Al$_{2}$Te$_{2}$Se (space group No. 9) / r2SCAN+rVV10 / formation energy from the elements: -0.67 eV per atom
Mg$_{3}$GaN (space group No. 221) / r2SCAN / formation energy from the elements: -0.45 eV per atom
TiSiAs (space group No. 129) / PBEsol / formation energy from the elements: -0.72 eV per atom
BiSe (space group No. 166) / r2SCAN+D4 / formation energy from the elements: -0.30 eV per atom [observed: BiSe (P-3m1): formation enthalpy -46.1 kJ/mol (298.15 K)]
BaCa$_{2}$H$_{5}$F (space group No. 189) / r2SCAN / formation energy from the elements: -1.19 eV per atom
WO(P$_{2}$O$_{7}$) (space group No. 12) / r2SCAN+rVV10 / formation energy from the elements: -2.29 eV per atom
Sr3Bi2O (space group Pbam) / r2SCAN / formation energy from the elements: -1.61 eV per atom
W6Ta3CsSi18N36 (space group P-6m2) / r2SCAN / formation energy from the elements: -1.15 eV per atom
NiVO$_{3}$ (space group No. 63) / r2SCAN / formation energy from the elements: -2.00 eV per atom
spinel MgV2O4 (space group Fd-3m) / SCAN / formation energy from the elements: -2.82 eV per atom
InTe (space group P-62c) / r2SCAN / formation energy from the elements: -0.47 eV per atom [observed: InTe (I4/mcm): formation enthalpy -71.2 kJ/mol (298.15 K, direct synthesis in a calorimetric bomb)]
ScMn$_{2}$B$_{4}$ (space group No. 71) / r2SCAN / formation energy from the elements: -0.59 eV per atom
Th$_{2}$TiC$_{2}$Se$_{2}$ (space group No. 139) / r2SCAN / formation energy from the elements: -1.29 eV per atom
CsCl-type ScCu, treated as non-magnetic / r2SCAN+rVV10 / formation energy from the elements: -0.26 eV per atom
LaWN3 (space group C2/c) / HSE06 / formation energy from the elements: -1.01 eV per atom
ZnH(OH) (space group No. 33) / r2SCAN / formation energy from the elements: -0.78 eV per atom